Simulation summary

HfPtSi in Pnma, -3% uniaxial strain along [001]
functional: DFT (PBEsol)
volume per atom: 15.7 Å^3/atom
experimental value: unstrained HfPtSi (Pnma): volume 15.91 Å³/atom (diffraction)

GaAlNP in Pmm2, orthorhombic
functional: DFT (PBEsol)
remark: doubtful
DOS near E$_{F}$ (about ±0.2 eV): 0.047 states/eV per atom